* Sc$_2$S$_3$ (Fddd), tantalum dopant on a scandium site (site 2 of 2), with 6.25% tantalum: HSE06 theoretical largest gap near E$_F$ 1.403 eV, theoretical E$_{LUMO}$ − E$_{HOMO}$ 0.000 eV [experiment: undoped Sc2S3 (Fddd): band gap 2.53 eV (powder, diffuse reflection spectroscopy)]
* YNbO4 (P2/c), neutral Nb interstitial, 24-atom cell: LDA theoretical largest gap near E$_F$ 2.156 eV, theoretical E$_{LUMO}$ − E$_{HOMO}$ 0.000 eV [experiment: undoped YNbO4 (C2/c): optical gap 4.3 eV (luminescence excitation spectrum)]
* Ba$_3$TiSn$_2$O$_9$ (P-3m1): HSE06 theoretical largest gap near E$_F$ 4.300 eV, theoretical E$_{LUMO}$ − E$_{HOMO}$ 4.300 eV
* CuGaSiSe$_4$ (I-4), neutral silicon vacancy defect, supercell of 35 atoms: vdW-DF-C09 theoretical largest gap near E$_F$ 0.996 eV, theoretical E$_{LUMO}$ − E$_{HOMO}$ 0.996 eV